Simulation summary

Calculations on BaPd2Sb (R-3m, No. 166) with GGA-PBEsol yield a calculated energy band gap of 0.00 eV.
With GGA-PBEsol, we obtain for Rh4ZnGe2 (P4/mmm, No. 123) a calculated energy band gap of 0.00 eV.
With HSE06 hybrid DFT, we obtain for Nb2TaMo4 (R3m, No. 160) a calculated energy band gap of 0.00 eV.
With PBE0, we obtain for Ga5P2As2Sb (R3m, No. 160) a calculated energy band gap of 1.18 eV.
Calculations on CaYTeSe (R3m, No. 160) with r²SCAN-L yield a calculated energy band gap of 0.00 eV.
With HSE06 hybrid DFT, we obtain for GeZr2S3Se3 (P3m1) a calculated energy band gap of 0.59 eV.
Calculations on Sc2TaRu3Si3 (Amm2, No. 38) with HSE06 hybrid DFT yield a calculated energy band gap of 0.00 eV.
Calculations on scandium nitride (P-6m2, No. 187) with vdW-DF2 (remark: doubtful: the gap is so narrow that the bands may be crossed or inverted) yield a calculated energy band gap of 0.02 eV. As measured, ScN (Fm-3m) has a band gap of 0.9 eV.
With HSE06+D3(BJ), we obtain for indium monosulfide (R3m, No. 160) (-2.4% biaxial strain in the (0001) plane) a calculated energy band gap of 2.17 eV. As measured, unstrained InS (orthorhombic, Pnnm) has a band gap of 2.11 eV (single crystal, 10 K, optical absorption).
With N12-SX, we obtain for V7Rh (Im-3m) a calculated energy band gap of 0.00 eV.
Calculations on CsMg4Bi3 (P4/mmm, No. 123) with PBEsol+D3(BJ) yield a calculated energy band gap of 0.31 eV.
Calculations on LaSi2NbO8 (I-4m2, No. 119) (on the lattice of YSi2NbO8) with TASK yield a calculated energy band gap of 3.03 eV.
Calculations on CsC2O2 (C2/m, No. 12) (-2.4% uniaxial strain along [010]) with GGA-PBEsol yield a calculated energy band gap of 2.61 eV.
Calculations on GaBP2 (P-4m2, No. 115) with HSE06 hybrid DFT yield a calculated energy band gap of 1.12 eV.
With HSE06 hybrid DFT, we obtain for Au3Zn2 (C2/m, No. 12) a calculated energy band gap of 0.00 eV.
With mBJ, we obtain for CaHfGeO5 (C2/c, No. 15) (+2% biaxial strain in the (001) plane) a calculated energy band gap of 5.74 eV.
Calculations on MgTaPt2 (Pmm2, No. 25) with HISS+SOC yield a calculated energy band gap of 0.00 eV.
Calculations on chalcopyrite zinc germanium arsenide (I-42d, No. 122) with HSE06 hybrid DFT yield a calculated energy band gap of 0.98 eV. As measured, it has a band gap of 1.15 eV.
With DFT-LDA, we obtain for YHf2N3 (P-3m1, No. 164) (+2% uniaxial strain along [0001], other dimensions held) a calculated energy band gap of 0.00 eV.
With GW (G0W0@HSE06), we obtain for Ge2BiSbSe5 (Cm, No. 8) (+1% uniaxial strain along [100]) a calculated energy band gap of 0.44 eV.
With HSE06 hybrid DFT, we obtain for CaLaPd2As2 (P-3m1, No. 164) a calculated energy band gap of 0.00 eV.
With HSE06 hybrid DFT, we obtain for BaSrAuAg (F-43m, No. 216) a calculated energy band gap of 0.00 eV.
Calculations on CsKZrF6 (P312, No. 149) (-1.5% biaxial strain in the (10-10) plane) with HSE06 hybrid DFT yield a calculated energy band gap of 8.90 eV.
With r²SCANh, we obtain for AgBSe2 (I-42d) a calculated energy band gap of 2.69 eV.
With GW (G0W0@r²SCAN), we obtain for Ag2AsOF5 (Imm2, No. 44) a calculated energy band gap of 4.81 eV.
Calculations on ordered Mg0.875Zn0.125O (Pmmm, No. 47) with HSE06 hybrid DFT yield a calculated energy band gap of 5.74 eV.
With DD-r²SCANH, we obtain for GaAl2BP4 (P3m1) (+0.5% biaxial strain in the (0001) plane) a calculated energy band gap of 1.55 eV.
Calculations on Zn3PI3 (Pm, No. 6) (-3.6% uniaxial strain along [100], other dimensions held) with TASK yield a calculated energy band gap of 3.40 eV.
With r²SCAN+D3(BJ), we obtain for Ba2MgS2BrCl (I4mm, No. 107) a calculated energy band gap of 2.99 eV.
Calculations on Sr2Sc2Si2PN5 (P1, No. 1) with DSH yield a calculated energy band gap of 3.72 eV.
Calculations on VTiCN (R-3m, No. 166) with r2SCAN meta-GGA yield a calculated energy band gap of 0.00 eV.
Calculations on Ta4Nb4CoRu (Cmmm) with HSE06 hybrid DFT yield a calculated energy band gap of 0.00 eV.